r²SCAN run on delafossite PdCoO₂, +2.4% biaxial strain in the (0001) plane (remark: without LO-TO splitting) finished: highest Γ-point phonon frequency = 701 1/cm [observed: unstrained PdCoO2 (delafossite, R-3m): highest zone-centre phonon 730 cm⁻¹ (single crystal)]